Q: What does PBEsol give for tetragonal Mo2B (biaxial ε∥ = +1%, (001) plane)?
A: The volume is 12.1 Å^3/atom.
Experiment gives unstrained Mo2B (I4/mcm) a volume of 12.15 Å³/atom (diffraction).

Task: estimate the PET-OMAD-S (machine-learned potential) result for Ru2AgCu4 [R3m] (+0.75% biaxial strain in the (0001) plane).
Answer: volume 13.0 Å^3/atom

Task: estimate the HSE06 result for Ta4Os2NiPdSn4 [I-4].
Answer: volume 19.3 Å^3/atom

Q: What does mBEEF give for SrZrO3 [R-3]?
A: The volume is 15.1 Å^3/atom.
As measured, SrZrO3 (Pnma) has a volume of 13.79 Å³/atom (diffraction).

Task: estimate the PET-OMat-S (machine-learned potential) result for La2BiTe [Fddd].
Answer: volume 35.5 Å^3/atom

Task: estimate the mBEEF result for HfFeHg4 [F-43m].
Answer: volume 20.5 Å^3/atom

Task: estimate the GAM result for PdCu2In2 [R-3m].
Answer: volume 17.2 Å^3/atom

Q: What does r2SCAN+D3(BJ) give for C7H4Br2Se [P21/m]?
A: The volume is 14.3 Å^3/atom.

Task: estimate the PET-OMAD-S+D3(BJ) (machine-learned potential) result for C2H8IN [C2/m].
Answer: volume 10.3 Å^3/atom

Task: estimate the MACE-MPA-0 (machine-learned potential) result for TaWRuNi5 [Amm2].
Answer: volume 12.6 Å^3/atom

Q: What does optB88-vdW give for HfNbSe4 [P-3m1]?
A: The volume is 24.5 Å^3/atom.

Task: estimate the LDA result for Y3Cu4Al2 [C2/m].
Answer: volume 17.9 Å^3/atom

Q: What does PBEsol give for TiMoPt4Ag2 [P-4m2]?
A: The volume is 15.4 Å^3/atom.

Task: estimate the SOGGA11 result for Cd3MgS2Se2 [Cmmm].
Answer: volume 21.1 Å^3/atom

Task: estimate the PET-OMat-S (machine-learned potential) result for In3As2Sb [P-3m1] (+2.4% uniaxial deformation along [0001]).
Answer: volume 25.6 Å^3/atom

Q: What does r2SCAN give for Ni2PbGa2 [P6_3/mmc]?
A: The volume is 16.5 Å^3/atom.

Q: What does r2SCAN give for Sc2GaAlN4 [I-4] (-3% uniaxial deformation along [110])?
A: The volume is 12.5 Å^3/atom.

Task: estimate the rev-vdW-DF2 result for In2B4PSb5 [P3m1] (+0.75% biaxial strain in the (0001) plane).
Answer: volume 22.0 Å^3/atom

Task: estimate the BEEF-vdW result for Nb2IrGe2 [P4/mbm].
Answer: volume 16.4 Å^3/atom

Task: estimate the r2SCAN result for Hf2Nb3MoN6 [Amm2] (biaxial ε∥ = -2%, (001) plane).
Answer: volume 10.6 Å^3/atom

Task: estimate the PET-OMat-S (machine-learned potential) result for V3Co2 [P4/mmm].
Answer: volume 12.4 Å^3/atom

Q: What does r2SCAN give for YIn3B4O12 [R32] (at 16 GPa)?
A: The volume is 10.3 Å^3/atom.

Q: What does rVV10 give for WMo2TiSe8 [P3m1] (+1.2% uniaxial deformation along [11-20])?
A: The volume is 21.8 Å^3/atom.

Q: What does MS-B86bl give for B2 PbSe (at 6 GPa)?
A: The volume is 24.1 Å^3/atom.
Experiment gives PbSe (Fm-3m) at ambient pressure a volume of 28.45 Å³/atom (120 K, diffraction).